First-principles data

Compound	Space group	System	Functional	Remark	Result	experiment
ordered AlP0.5As0.5	R3m	(0001) in-plane biaxial strain of +3.6%, no out-of-plane cell relaxation	PET-OMat-S (machine-learned potential)	-	energy relative to the unstrained cell 30.61 meV/atom; mean in-plane stress, positive in tension 5.679 GPa	-
Ta2O5	Cmmm	+3% uniaxial strain along [001]	mBJ	-	theoretical band gap 3.3 eV	unstrained Ta2O5 (Amm2): band gap 4.0 eV (powder, diffuse reflectance)
C2Ge4Si5Zr	Cm	-	PET-OMat-S (machine-learned potential)	without LO-TO splitting	highest zone-center phonon frequency 653 cm⁻¹	-
germanium	Cmcm	-	GGA-PBEsol	-	lattice constant a 4.011 Å; lattice constant b 11.15 Å; lattice constant c 13.20 Å; density 4.899 g/cm³; mean distance to the nearest neighbour 2.443 Å; shortest distance from Ge to another atom 2.440 Å	Ge (diamond cubic, Fd-3m): density 5.36 g/cm³